ScInGaN3 (Imm2), (001) biaxial strain, ε = -2.4% by PBEsol => lattice constant a 3.296 Å, lattice constant b 3.307 Å, lattice constant c 14.73 Å, density 5.615 g/cm³, mean distance to the nearest neighbour 2.029 Å, shortest distance from Ga to its first shell of neighbours 1.970 Å
Cd4Zn4STe7 (Cm) by PBE => lattice constant a 19.38 Å, lattice constant b 4.454 Å, lattice constant c 14.90 Å, density 5.410 g/cm³, mean distance to the nearest neighbour 2.658 Å, β of the conventional cell 128.6 °
CrNiSe2 (P-3m1), uniaxially strained by +1.6% along [1-100] by PBEsol => lattice constant a 3.633 Å, lattice constant c 5.514 Å, density 7.151 g/cm³, mean distance to the nearest neighbour 2.483 Å, shortest distance from Se to its first shell of neighbours 2.472 Å, longest distance from Se to its first shell of neighbours 2.527 Å
Sm11Ni4In9 (Cmmm) by PBE => lattice constant a 14.72 Å, lattice constant b 22.05 Å, lattice constant c 3.716 Å; vs measured: a = 14.6 Å (polycrystal, powder X-ray diffraction, on the paper's own axes)
Rh3MnO6 (Cmmm) by PBE+U => lattice constant a 7.206 Å, lattice constant b 10.08 Å, lattice constant c 3.118 Å
Cd2HgTe3 (F222) by PBE => lattice constant a 6.633 Å, lattice constant b 6.636 Å, lattice constant c 19.87 Å, density 6.137 g/cm³, mean distance to the nearest neighbour 2.869 Å
NaNi2F6 (P42nm) by PBE+U => lattice constant a 4.803 Å, lattice constant c 9.406 Å
NiZnSn2O6 (R3) by PBE+U => lattice constant a 5.347 Å, lattice constant c 14.21 Å
Mg2SSe (P3m1) by PBE => lattice constant a 4.150 Å, lattice constant c 6.679 Å, density 2.662 g/cm³, mean distance to the nearest neighbour 2.498 Å
δ′-NbN (P63/mmc), P63/mmc symmetry prior to optimization by PBE => lattice constant a 2.984 Å, lattice constant c 5.569 Å, density 8.269 g/cm³, mean distance to the nearest neighbour 2.215 Å, shortest distance from Nb to another atom 2.215 Å; vs measured: a = 2.967, c = 5.538 Å (B8_1); NbN (fcc, Fm-3m): density 8.4 g/cm³ (298 K)
VMoN2 (P-6m2), (0001) biaxial strain, ε = -0.5% by PBEsol => lattice constant a 2.766 Å, lattice constant c 10.94 Å, density 8.013 g/cm³, mean distance to the nearest neighbour 2.084 Å, shortest distance from N to its first shell of neighbours 2.044 Å, longest distance from N to its first shell of neighbours 2.160 Å
InAl5N6 (Cm), -1.5% uniaxial strain along [100] by PBEsol => lattice constant a 16.34 Å, lattice constant b 3.185 Å, lattice constant c 5.135 Å, density 4.147 g/cm³, mean distance to the nearest neighbour 1.900 Å, shortest distance from N to its first shell of neighbours 1.837 Å